| compound | symmetry | case | theory | remark | result | experiment |
|---|---|---|---|---|---|---|
| intermetallic ZrCd | P4/nmm | - | GGA-PBE | - | density of electronic states g(E) within roughly 0.2 eV on either side of the Fermi level 0.702 states/eV per atom; average Fermi velocity 3.737 10⁵ m/s | - |
| PdAu | R-3m | +0.75% biaxial strain in the (10-10) plane | GGA-PBE | - | density of electronic states g(E) within roughly 0.2 eV on either side of the Fermi level 0.653 states/eV per atom; average Fermi velocity 5.075 10⁵ m/s; strain energy 1.129 meV/atom; average in-plane normal stress (+ tensile, − compressive) 1.460 GPa | - |
| Ti2HfCN2 | Imm2 | - | r²SCAN | - | density of electronic states g(E) within roughly 0.2 eV on either side of the Fermi level 0.352 states/eV per atom | - |
| WTi3CN3 | P3m1 | +0.5% uniaxial strain along [11-20] | GGA-PBE | - | density of electronic states g(E) within roughly 0.2 eV on either side of the Fermi level 0.662 states/eV per atom; strain energy 0.354 meV/atom; uniaxial stress σ (positive in tension) 2.235 GPa | - |
| Ge2SiC | Pmm2 | at 6 GPa | vdW-DF-cx | - | density of electronic states g(E) within roughly 0.2 eV on either side of the Fermi level 0.137 states/eV per atom | - |
| rock-salt VN | Fm-3m | - | GGA-PBEsol | - | density of electronic states g(E) within roughly 0.2 eV on either side of the Fermi level 0.825 states/eV per atom; average Fermi velocity 4.461 10⁵ m/s; Hill shear modulus 172.8 GPa; modulus of elasticity (Hill average) 444.1 GPa; elastic stiffness constant C12 170.5 GPa; elastic stiffness constant C44 130.2 GPa | shear modulus 159 GPa (isotropic average), Young's modulus 357 GPa (NaCl type); VN (Fm-3m): C12 135 GPa (film, line-focus acoustic microscopy), C44 133 GPa (film, line-focus acoustic microscopy) |
| lanthanum telluride LaTe | Fm-3m | on the lattice of InTe | r²SCAN | - | density of electronic states g(E) within roughly 0.2 eV on either side of the Fermi level 0.575 states/eV per atom; average Fermi velocity 7.658 10⁵ m/s | - |
| Se | C2/m | at 1 GPa | LDA | doubtful | density of electronic states g(E) within roughly 0.2 eV on either side of the Fermi level 0.160 states/eV per atom | - |
| intermetallic AgInCuSn | Pm | - | r²SCAN | - | density of electronic states g(E) within roughly 0.2 eV on either side of the Fermi level 0.324 states/eV per atom | - |
| intermetallic Ti2MoIr | Fm-3m | on the lattice of Ti2MoAl | SCAN | - | density of electronic states g(E) within roughly 0.2 eV on either side of the Fermi level 0.806 states/eV per atom; average Fermi velocity 3.934 10⁵ m/s | - |
| TaMoAs2Cl2 | P-6m2 | - | PBE+D3(BJ) | - | density of electronic states g(E) within roughly 0.2 eV on either side of the Fermi level 0.624 states/eV per atom | - |
| Sc2AlP3 | P-6m2 | at 2.5 GPa | LDA (VWN) | - | density of electronic states g(E) within roughly 0.2 eV on either side of the Fermi level 0.196 states/eV per atom | - |
| AlCNi3 | Pm-3m | -1.5% biaxial strain in the (001) plane | GGA-PBEsol | - | density of electronic states g(E) within roughly 0.2 eV on either side of the Fermi level 0.398 states/eV per atom; strain energy 7.100 meV/atom; average in-plane normal stress (+ tensile, − compressive) -7.551 GPa | - |
| La2Bi | I4/mmm | +2.25% biaxial strain in the (001) plane | LDA | - | density of electronic states g(E) within roughly 0.2 eV on either side of the Fermi level 1.435 states/eV per atom | - |
| Li2AgAl | F-43m | on the lattice of Li2AgIn | rev-vdW-DF2 | - | density of electronic states g(E) within roughly 0.2 eV on either side of the Fermi level 0.353 states/eV per atom; average Fermi velocity 9.579 10⁵ m/s; Hill shear modulus 19.80 GPa; modulus of elasticity (Hill average) 47.69 GPa; elastic stiffness constant C11 38.29 GPa; elastic stiffness constant C12 21.19 GPa | - |
| Au | I4/mmm | - | GGA-PBE | - | density of electronic states g(E) within roughly 0.2 eV on either side of the Fermi level 0.290 states/eV per atom; average Fermi velocity 13.63 10⁵ m/s; elastic stiffness constant C11 124.5 GPa; elastic stiffness constant C12 129.9 GPa; elastic stiffness constant C13 129.1 GPa; elastic stiffness constant C33 191.9 GPa | - |
| TiHfCN | P3m1 | - | GGA-PBEsol | - | density of electronic states g(E) within roughly 0.2 eV on either side of the Fermi level 0.565 states/eV per atom; average Fermi velocity 3.193 10⁵ m/s; directionally averaged bare plasma frequency 4.044 eV; unscreened plasma energy in the basal plane 3.692 eV; ωp ∥ c 4.670 eV; mean ρ0 × λ over crystal directions 11.34 10⁻¹⁶ Ω m² | - |
| NbWS4 | P-6m2 | +1.5% biaxial strain in the (0001) plane | PBE+D3(BJ) | - | density of electronic states g(E) within roughly 0.2 eV on either side of the Fermi level 0.441 states/eV per atom; strain energy 6.300 meV/atom; average in-plane normal stress (+ tensile, − compressive) 3.896 GPa | - |
| TaNb3As2P2 | Pmm2 | -1.2% uniaxial strain along [001] | optB88-vdW | - | density of electronic states g(E) within roughly 0.2 eV on either side of the Fermi level 0.171 states/eV per atom | - |
| yttrium phosphide YP | Fm-3m | - | GGA-PBEsol | - | density of electronic states g(E) within roughly 0.2 eV on either side of the Fermi level 0.115 states/eV per atom; Hill shear modulus 62.13 GPa; modulus of elasticity (Hill average) 152.2 GPa; elastic stiffness constant C11 222.6 GPa; elastic stiffness constant C12 27.11 GPa; elastic stiffness constant C44 45.50 GPa | - |
| intermetallic MgPb | Pmma | +2% uniaxial strain along [010] | r²SCAN | - | density of electronic states g(E) within roughly 0.2 eV on either side of the Fermi level 0.399 states/eV per atom; average Fermi velocity 12.35 10⁵ m/s | - |
| Sr2RuSnO6 | P4/mmm | - | r²SCAN | - | density of electronic states g(E) within roughly 0.2 eV on either side of the Fermi level 0.169 states/eV per atom; spin polarisation of the electronic states near the Fermi level -91.36 % | - |
| Ti4CrFe2Pt | R3m | - | GGA-PBE | doubtful | density of electronic states g(E) within roughly 0.2 eV on either side of the Fermi level 0.337 states/eV per atom | - |
| intermetallic ScGa | Pm-3m | - | RPBE | - | density of electronic states g(E) within roughly 0.2 eV on either side of the Fermi level 0.494 states/eV per atom; average Fermi velocity 4.161 10⁵ m/s; Hill shear modulus 30.10 GPa; modulus of elasticity (Hill average) 79.05 GPa; elastic stiffness constant C11 83.70 GPa; elastic stiffness constant C12 63.79 GPa | - |